Computed values

| compound | symmetry | case | experimental value | method | remark | result |
|---|---|---|---|---|---|---|
| trigonal Te | - | - | band gap = 0.33 eV (hexagonal) | HSE06, corrected for spin-orbit coupling | - | computed minimum direct energy gap 0.82 eV |
| F₃MnNa | Pnma | - | - | DFT-LDA | - | local spin moment on Mn 4.01 μB |
| inverse spinel In₂MgS₄ | Imma | - | - | r2SCAN0 | - | G (polycrystalline average) 31.5 GPa; E (polycrystalline average) 83.6 GPa; isotropic Poisson's ratio 0.327 |
| epsilon-Cu₃Sn | Cmcm | - | Cu3Sn (ε): formation enthalpy = -30 kJ/mol, or -0.0777 eV/atom | HSE06, corrected for spin-orbit coupling | - | E_form 0.0 eV/atom |
| ilmenite-type MgO₃Ti | - | - | - | r2SCANh | - | high-frequency dielectric constant 4.15 |
| Na2In2GeSe6 | Cc | - | volume = 28.33 Å³/atom (293 K, diffraction) | AM05 | - | atomic volume 30 Å^3/atom |
| alpha-Co₂Si | - | - | - | DFT (PBE) | - | local spin moment on Co 0.44 μB |
| Cs2TeI6 | Fm-3m | - | - | B3LYP | - | atomic volume 53 Å^3/atom |
| bismuthinite (Bi₂S₃) | - | - | volume = 25.11 Å³/atom (diffraction) | AM05 | - | atomic volume 25 Å^3/atom |
| CsCl-type AuCs | Pm3̄m | using the r²SCAN-relaxed structure | band gap = 2.5 eV | G₀W₀@r2SCAN, plus r2SCAN's shift by spin-orbit coupling | - | computed band-gap energy 2.4 eV |
| HoN | Fm3̄m | - | formation enthalpy = -356 kJ/mol (rock salt) | vdW-DF2 | - | E_form -1.8 eV/atom |
| huntite-type B₄Fe₃GdO₁₂ | - | - | a = 9.52, c = 7.544 Å (297 K, diffraction) | vdW-DF3-opt2 | - | a-axis length 9.598 Å; c 7.575 Å |
| alpha-O₈P₂Sr₃ | - | - | volume = 12.76 Å³/atom (300 K, diffraction) | r2SCAN meta-GGA | - | atomic volume 13 Å^3/atom |
| hexagonal Ni₂P | - | - | volume = 11.17 Å³/atom (diffraction) | vdW-DF-cx | - | atomic volume 11 Å^3/atom |
| orthorhombic perovskite FeO₃Sm | - | geometry: r2SCAN+U | optical gap = 2.06 eV | r2SCAN0 | 4f levels left out | computed minimum direct energy gap 5.09 eV |
| AgBiP₂S₆ | P1̄ | geometry from r2SCAN plus rVV10 nonlocal correlation | band gap = 1.7 eV (powder, 295 K, diffuse reflectance) | HISS | - | computed band-gap energy 2.2 eV |